Calculated properties

We ran r2SCAN on Si₆C₅Ge in Pm and found that its lattice constant a is 5.616 Å, its lattice constant b is 3.159 Å, its lattice constant c is 7.941 Å and its β of the conventional cell is 90.17 °.
When the point defect Pd_Hg in beta-mercuric sulfide (1 in 16) is calculated with MACE-MPA-0 (machine-learned potential), the substitution energy is 0.83 eV.
When a (001)-oriented slab of RuFeIr₃ (about 10 Å thick (on the ordered crystal's own axes)) is calculated with vdW-DF-C09, the work function is 5.27 eV.
We ran PBEsol on YRu₄P₂ in P4₂/mnm and found that its density of states within about 0.4 eV of the Fermi level is 0.751 states/eV per atom, its shear modulus (Hill average) is 87.56 GPa, its Young's modulus (Hill average) is 233.8 GPa, its elastic constant C11 is 330.5 GPa, its elastic constant C12 is 215.0 GPa and its elastic constant C13 is 161.6 GPa.
We ran PBEsol on the (010) surface of La3Pt4Ge2 in C2/m (4.3 Å film) and found that its density of states within about 0.2 eV of the Fermi level is 0.703 states/eV per atom.
We ran r2SCAN on the point defect Vac_Sn× (site 1 of 5) in PdAu₃Cu₃Sn₅ in Cm (36-atom cell) (remark: doubtful: a label or description may not fit the structure that was computed) and found that its mean outward shift of the defect site's first shell of neighbours is -0.423 Å.
When the (0001) face of LaBiO₃ in R-3 (9.9 Å film) is calculated with HSE03, the electron affinity is 0.81 eV.
When Sr₂PtI in P2₁/m is calculated with HSE06, the density of states within about 0.2 eV of the Fermi level is 0.320 states/eV per atom.
We ran PBEsol on the (110) face of Co₃Pt₅ in P4/mmm (7.6 Å film) and found that its density of states within about 0.2 eV of the Fermi level is 1.305 states/eV per atom, its spin polarisation near the Fermi level is -49.62 % and its largest spin moment on one atom is 2.070 μB.
When Mg₄Ir₂GeSi in P-6m2 is calculated with PBEsol (remark: without LO-TO splitting), the highest zone-center phonon is 344 cm-1.
We ran MACE-MPA-0 (machine-learned potential) on Bi substituting for Pb in PbRu2TiO6 in R3 (1 in 4) and found that its substitution energy is 0.02 eV.
When the point defect Sn_Ge (site 3 of 7) in Ge₇S₃SeTe₃ in P1 (1 in 14) is calculated with vdW-DF3-opt2 (remark: doubtful: it includes the strain energy of another functional's geometry), the substitution energy is 0.00 eV.
When Cd substituting for Si in Bi4Si3O12 in I-43d (1 in 6) is calculated with DD-PBE0, the calculated widest gap near the Fermi level is 4.250 eV, the calculated gap between filled and empty levels is 0.980 eV, the net spin moment of the cell is 2 μB and the largest spin moment on one atom is 0.165 μB. Measurements on undoped Bi4Si3O12 (I-43d) find an optical gap of 4.35 eV (single crystal, transmission cut-off wavelength).
When the point defect Ti_In in a sheet of InSbSe₃ (1 in 4) is calculated with PBEsol (remark: doubtful), the work function is 4.84 eV.
We ran HISS on Ti₂Ru₅Al₃ in P2/m and found that its calculated band gap is 0.00 eV.
When Pt₅Pd₃ in P4/mmm is calculated with r2SCAN+SOC, the density of states within about 0.4 eV of the Fermi level is 1.411 states/eV per atom.